First-principles data

Compound  Space group  Case  experiment  Functional  Remark  Result
triclinic Sc2S3  P-1  -  Sc2S3 (Fddd): optical gap 2.53 eV (at an unstated temperature, by diffuse reflectance, on a powder)  r2SCAN  -  theoretical width of the largest electronic gap close to E_F 1.591 eV; theoretical electronic gap between occupied and empty levels 1.591 eV
tetragonal Mg3Pt12Ge  P4/mmm  -  -  r2SCAN+D3(BJ)-ATM  -  density of states within about 0.4 eV of the Fermi energy 0.660 states/eV per atom
orthorhombic Ti3Mo13  Amm2  Nb atom occupying a Mo lattice site (NbMo) (site 6 of 7), 1 out of 26  -  optB88-vdW  -  density of states within about 0.4 eV of the Fermi energy 0.641 states/eV per atom
rhombohedral MgSnP  R-3m  -  -  r2SCAN  -  V/N 26.4 Å3/atom
tetragonal La2Rh2In  P4/mbm  (100)-oriented surface, film 7.6 angstroms in thickness  -  HSE06  -  workfunction 2.18 eV
orthorhombic Ti2N2S  Cmc21  (010)-oriented surface, film 8.9 angstroms in thickness  -  optPBE-vdW  -  electron affinity (EA) 4.45 eV
rhombohedral Pb8SSe3Te4  R-3m  -  -  r2SCAN  -  cell length a 8.954 Å; cell length c 21.90 Å
monoclinic SbNbSe4  C2/m  ultrathin sheet, number of layers: 1  -  PBEsol  -  workfunction 5.34 eV
NpO2F2  R-3m  sheet, 2 layers  -  HISS  -  theoretical band-gap energy 5.41 eV
Mg3TiRh4  R-3m  (10-10) surface, 3.8 Å film  -  LDA  doubtful: it includes the strain energy of another functional's geometry  surface energy γ 2.33 J/m2
trigonal Rb2LiRhH6  P-3m1  (11-20)-oriented surface, film 11.8 angstroms in thickness  -  PBEsol  -  electron affinity (EA) 1.59 eV
monoclinic CaSn2Ge2O9  C2  -  -  HSE06  -  ρ_calc 4.950 g/cm³; mean nearest-neighbour (NN) spacing 1.885 Å; cell length a 7.470 Å; unit-cell parameter b 11.52 Å; cell length c 5.008 Å; β (conventional cell) 118.1 deg